Zn₄AuAgZr₂ (Amm2)
functional: r2SCAN
DOS within ~0.2 eV of E_F: 0.446 states/eV per atom

Ga₃Co₂ (P3̄m1), -1% [0001] uniaxial strain
functional: PBEsol
DOS within ~0.2 eV of E_F: 0.832 states/eV per atom
elastic strain energy: 1.339 meV per atom
uniaxial stress (+ tensile, − compressive): -3.111 GPa

ZnAu₃La₄ (Pmm2)
functional: HSEsol+SOC
DOS within ~0.2 eV of E_F: 0.627 states/eV per atom

CuCa₃N₂O (P4/mmm)
functional: HSE12s
DOS within ~0.2 eV of E_F: 0.442 states/eV per atom

Pt₃Ni (P4/nmm), with the lattice vectors of IrPt₃
functional: PBEsol
DOS within ~0.2 eV of E_F: 1.776 states/eV per atom
spin polarization near the Fermi level: -26.57 %
maximum atom-resolved spin moment: 0.760 μB

MnS₂ (P3̄m1), biaxially strained by +1.2% in the (0001) plane
functional: rev-vdW-DF2+SOC
DOS within ~0.2 eV of E_F: 0.469 states/eV per atom
maximum atom-resolved spin moment: 2.785 μB
magnitude of the largest atomic orbital magnetic moment: 0.001 μB
expt.: unstrained MnS2 (pyrite, Pa-3): ordered moment 5 μB (for Mn)

Fe7AlN2 (P4/mmm), on the lattice of Fe7InN2
functional: PBEsol
DOS within ~0.2 eV of E_F: 1.169 states/eV per atom
spin polarization near the Fermi level: -41.63 %
maximum atom-resolved spin moment: 2.961 μB
E_MCA (positive: easy axis, negative: easy plane): -0.010 meV per atom
magnetocrystalline anisotropy energy per unit volume (positive values favor an easy axis): -0.151 MJ/m³
atomic orbital magnetic moment (most magnetic element): 0.051 μB

GaTa₂Cl₆ (C2/m)
functional: r2SCAN+rVV10
DOS within ~0.2 eV of E_F: 0.077 states/eV per atom

FeCoNi2 (Pmm2), +0.75% shear strain between [001] and [100]
functional: PBEsol
DOS within ~0.2 eV of E_F: 0.732 states/eV per atom
spin polarization near the Fermi level: -56.11 %
maximum atom-resolved spin moment: 2.730 μB
elastic strain energy: 0.311 meV per atom
stress in shear: 1.253 GPa

Pb₃SnMn₂ (Fmm2), biaxially strained by +2.4% in the (001) plane
functional: PBEsol
DOS within ~0.2 eV of E_F: 0.860 states/eV per atom
spin polarization near the Fermi level: -33.82 %
maximum atom-resolved spin moment: 3.299 μB
average in-plane stress (σ_xx + σ_yy)/2 (tensile > 0): 2.196 GPa

WC2 (R-3m), on the lattice of WB2
functional: WC
DOS within ~0.2 eV of E_F: 0.352 states/eV per atom
avg. Fermi velocity v_F: 7.270 10⁵ m/s

ordered Ba₁.₅Ca₀.₅LaN₂ (Pm), at 6 GPa
functional: r2SCAN
DOS within ~0.2 eV of E_F: 0.273 states/eV per atom

CaAg6Ge2 (P4/mmm)
functional: PBEsol
DOS within ~0.2 eV of E_F: 0.252 states/eV per atom

IrSrBa₂Se₆ (Fm3̄m)
functional: GAM
remark: doubtful: a missing or small moment may come from starting with too little spin, or none
DOS within ~0.2 eV of E_F: 1.477 states/eV per atom

NiCo₃Fe₄ (I4/mmm), with the lattice vectors of Fe₄Ir₃Ni
functional: r2SCAN
DOS within ~0.2 eV of E_F: 0.976 states/eV per atom
spin polarization near the Fermi level: -72.41 %
maximum atom-resolved spin moment: 2.984 μB

HgNb₃Ta₂ (Cmmm)
functional: optB88-vdW
DOS within ~0.2 eV of E_F: 0.975 states/eV per atom

Mo₂Zr₄C₃ (P3m1)
functional: HSE06
DOS within ~0.2 eV of E_F: 0.580 states/eV per atom

Hf3VN (C2/m)
functional: PBEsol
DOS within ~0.2 eV of E_F: 0.781 states/eV per atom

TiP (Fm3̄m)
functional: rev-vdW-DF2
DOS within ~0.2 eV of E_F: 0.657 states/eV per atom
avg. Fermi velocity v_F: 5.106 10⁵ m/s

AuNaKRbF₆ (F4̄3m)
functional: r2SCAN
DOS within ~0.2 eV of E_F: 0.921 states/eV per atom

BaSbAs2 (C2/m), +4.5% shear strain between [010] and [100]
functional: r2SCAN
DOS within ~0.2 eV of E_F: 0.051 states/eV per atom
elastic strain energy: 5.055 meV per atom
stress in shear: 1.185 GPa

In₂ZnCuY (I4mm), with the lattice vectors of YCuZnAl₂
functional: OFR2
DOS within ~0.2 eV of E_F: 0.357 states/eV per atom

Co₂CaAs₂ (I4/mmm)
functional: r2SCAN+rVV10
DOS within ~0.2 eV of E_F: 0.439 states/eV per atom
spin polarization near the Fermi level: 13.68 %
maximum atom-resolved spin moment: 0.855 μB
expt.: ordered moment 0.37 μB (for Co, 10 K, saturation magnetisation)

L12 AgPt₃ (Pm3̄m), -1% [110] uniaxial strain
functional: PBEsol
remark: doubtful
DOS within ~0.2 eV of E_F: 0.911 states/eV per atom

BiAg₃Se₄ (I4̄2m)
functional: PBEsol
DOS within ~0.2 eV of E_F: 0.570 states/eV per atom
energy relative to the Pc phase: -23.64 meV per atom

AlPt₂Y (P6₃/mmc)
functional: MS-PBEl
DOS within ~0.2 eV of E_F: 0.549 states/eV per atom

Heusler AlCo₂Ti, +2% [001] uniaxial strain
functional: WC
DOS within ~0.2 eV of E_F: 0.497 states/eV per atom
avg. Fermi velocity v_F: 2.841 10⁵ m/s
spin polarization near the Fermi level: 59.84 %
maximum atom-resolved spin moment: 0.575 μB
expt.: unstrained AlCo2Ti (Fm-3m): ordered moment 0.35 μB (for Co)

In₄Ti₅ (I4/mmm)
functional: PBEsol
DOS within ~0.2 eV of E_F: 0.840 states/eV per atom

PbPd₇P₂ (I4/mmm), biaxially strained by -2.4% in the (001) plane
functional: PBEsol
remark: doubtful
DOS within ~0.2 eV of E_F: 0.394 states/eV per atom

Ag₂SmGe₂ (I4/mmm)
functional: mTASK
DOS within ~0.2 eV of E_F: 1.314 states/eV per atom
spin polarization near the Fermi level: 81.53 %
maximum atom-resolved spin moment: 5.472 μB

NiPdBa₂Sb₂ (P6̄m2)
functional: HISS
remark: doubtful: the run may have ended in a false, metastable or unconverged electronic or spin state
DOS within ~0.2 eV of E_F: 0.377 states/eV per atom
spin polarization near the Fermi level: -17.07 %
maximum atom-resolved spin moment: 0.310 μB

Nb₂C (P3̄m1), biaxially strained by +0.75% in the (101̄0) plane
functional: LAK
DOS within ~0.2 eV of E_F: 0.281 states/eV per atom
avg. Fermi velocity v_F: 3.727 10⁵ m/s